| Compound | Symmetry | Case | Functional | Volume [Å³ per atom] | experiment |
|---|---|---|---|---|---|
| Al5AgSe8 | F-43m, no. 216 | - | r2SCAN | 22 | - |
| Sr3MgAg2 | P4/mmm | - | MS0 | 32 | - |
| antiperovskite Co3InN | - | - | PBEsol | 11 | - |
| PdNiAuIn | Pmmm | - | rev-vdW-DF2 | 16 | - |
| Cs4TlI4Cl | I4, no. 79 | under uniaxial strain of -0.8% in the [100] direction | PBEsol | 50 | - |
| Pd5PtSn2 | I4/mmm | - | optB88-vdW | 16 | - |
| Ga3AlSb4 | Cm, no. 8 | - | MACE-MPA-0 (machine-learned potential) | 30 | - |
| SrBi2O6 | P-31m, no. 162 | +4.5% (10-10) biaxial strain | r2SCAN | 17 | unstrained SrBi2O6 (P-31m): volume 15.77 Å³/atom (diffraction) |
| GeSi5N8 | F-43m, no. 216 | under uniaxial strain of -0.8% in the [111] direction | PBEsol | 8 | - |
| BaCa2Br6 | P-31m, no. 162 | under uniaxial strain of +1.2% in the [0001] direction | r2SCAN | 37 | - |
| TaWCSe2 | P3m1 | - | BEEF-vdW | 18 | - |
| HfTi2C3 | P-3m1, no. 164 | under 15 GPa | r2SCAN | 12 | - |